We ran SevenNet-0+D3(BJ) (machine-learned potential) on CAuClSe (Cmcm, no. 63) (remark: doubtful: it relaxed to a cell whose proportions differ from the given one's by over 8%) and found that its atomic volume is 31.8 Å³/atom.
Experiment gives C36H30N4 (P-1) a volume of 10.29 Å³/atom (296 K, diffraction). When C$_{36}$H$_{30}$N$_{4}$ (P$\bar{1}$, no. 2) is calculated with HSE06+D3(BJ) (remark: doubtful: the cell isn't fully relaxed), the atomic volume is 9.5 Å³/atom.
When CrPSe$_{3}$ (C2/m, no. 12) is calculated with r2SCAN, the computed band gap is 0.00 eV.
When V$_{2}$TiS$_{4}$Se$_{2}$ (P3m1, no. 156) (on the lattice of V2CrS4Se2) is calculated with rev-vdW-DF2, the average nearest-neighbour interatomic distance is 2.407 angstrom and the mean bond length between the Ti site and its 6 nearest neighbours is 2.519 angstrom.
When RuPN (Cm) is calculated with LAK, the computed band gap is 0.00 eV.
When GdScSi (I4/mmm, no. 139) (+4.5% biaxial strain in the (001) plane) is calculated with MGGAC, the near-Fermi-level density of states (DOS, window half-width ≈ 0.2 eV) is 0.443 states/eV per atom, the spin polarization ratio near the Fermi energy is 76.34 % and the max. atomic spin moment m$_{s}$ is 7.043 Bohr magnetons.
We ran PET-MAD-S 1.6 (machine-learned potential) on SnPb$_{4}$Se$_{5}$ (R$\bar{3}$m, no. 166) (+1.2% uniaxial strain along [1-100]) and found that its strain energy is 0.486 meV/atom and its uniaxial stress (tension positive) is 0.481 GPa.
We ran GAM on TiNbCo2Cu (Ama2) and found that its near-Fermi-level density of states (DOS, window half-width ≈ 0.4 eV) is 0.966 states/eV per atom.
We ran GFN1-xTB (tight binding) on Cu2MgCl4 (Aem2) (at 0.5 GPa) (remark: doubtful) and found that its hole effective mass m$_{h}$* harmonically averaged over directions is 5.141 m0.
Experimentally, unstrained Ti2InN (hexagonal, P63/mmc) has a density of 6.54 g/cm³ (X-ray density). When Ti$_{2}$InN (R3m, no. 160) (-1.5% biaxial strain in the (11-20) plane) is calculated with r2SCAN, the lattice constant c is 20.88 angstrom, the density ρ is 6.625 g/cm^3, the average nearest-neighbour interatomic distance is 2.286 angstrom, the minimum first-shell distance around In is 2.937 angstrom, the longest In–X distance (X = first-shell neighbor) is 3.094 angstrom and the out-of-plane strain ε$_{⊥}$ for the (11$\bar{2}$0) orientation is 0.993 %.
When Mg4Pt2PdZn (R-3m) is calculated with SOGGA11, the atomic volume is 16.5 Å³/atom.
Experimentally, unstrained Ge (Fd-3m) has a hole mass of 0.3 m_e (density-of-states). We ran r2SCAN+rVV10 on ST12 Ge (+0.5% biaxial strain in the (001) plane) and found that its hole effective mass m$_{h}$* harmonically averaged over directions is 0.317 m0, its strain energy is 0.559 meV/atom and its mean biaxial stress (tension positive) is 0.864 GPa.
When GaAl3SbPAs2 (Amm2) is calculated with r2SCAN, the computed band gap is 1.02 eV.
We ran GW (G₀W₀@HSE06) on CdHfSi$_{2}$O$_{7}$ (C2, no. 5) and found that its onset energy of strong light absorption (abs. coeff. 10/μm) is 7.728 eV, its reflectance (589 nm) is 6.698 %, its refractive index at a wavelength of 589 nm is 1.698, its 589 nm extinction coefficient is 0.000, its refractive index at a wavelength of 193 nm is 1.910 and its 193 nm extinction coefficient is 0.000.
We ran r2SCAN+D3(BJ) on CCl3F3Ge (C2/m) and found that its mean bond length between the Ge site and its 4 nearest neighbours is 2.089 angstrom.
We ran EAM (force field) on CoPtPd$_{2}$ (I$\bar{4}$m2, no. 119) and found that its atomic volume is 13.8 Å³/atom.
When SrBaHf2O6 (P4/mmm) is calculated with SevenNet-l3i5 (machine-learned potential), the ΔE$_{f}$ is -3.38 eV per atom.
In experiments on Hf3Ge2 (P4/mbm), a = 7.06, c = 3.72 Å (U3Si2 type). We ran r2SCAN on Hf$_{3}$Ge$_{2}$ (P4/mbm, no. 127) and found that its unit-cell parameter a is 7.115 angstrom, its lattice constant c is 3.703 angstrom, its density ρ is 12.06 g/cm^3, its average nearest-neighbour interatomic distance is 2.702 angstrom, its minimum first-shell distance around Ge is 2.631 angstrom and its longest Ge–X distance (X = first-shell neighbor) is 2.843 angstrom.
We ran HSE06 on MgCd$_{4}$O$_{5}$ (I4/m, no. 87) (+1% uniaxial strain along [100]) and found that its lattice constant c is 4.620 angstrom, its density ρ is 7.352 g/cm^3, its average nearest-neighbour interatomic distance is 2.231 angstrom, its minimum first-shell distance around Mg is 2.153 angstrom, its longest Mg–X distance (X = first-shell neighbor) is 2.310 angstrom and its ⟨ε$_{⊥}$⟩ is -0.325 %.
We ran LDA on Pb$_{2}$Se$_{3}$ (R$\bar{3}$c, no. 167) (-0.5% biaxial strain in the (0001) plane) and found that its near-Fermi-level density of states (DOS, window half-width ≈ 0.2 eV) is 0.871 states/eV per atom.
We ran LDA on Ti$_{2}$V$_{3}$Fe (R$\bar{3}$m, no. 166) and found that its atomic volume is 13.3 Å³/atom.
We ran r2SCAN on Sc2Ag (I4/mmm) and found that its density ρ is 4.983 g/cm^3, its average nearest-neighbour interatomic distance is 2.959 angstrom, its unit-cell parameter a is 3.316 angstrom, its lattice constant c is 11.99 angstrom and its mean bond length between the Sc site and its 12 nearest neighbours is 3.206 angstrom.
We ran HSE06 on La$_{2}$SnO (P4/nmm, no. 129) and found that its computed band gap is 0.00 eV.
When BaAuSn$_{3}$ (I4mm, no. 107) (-3% biaxial strain in the (001) plane) is calculated with r2SCAN, the out-of-plane strain ε$_{⊥}$ for the (001) orientation is 3.042 %.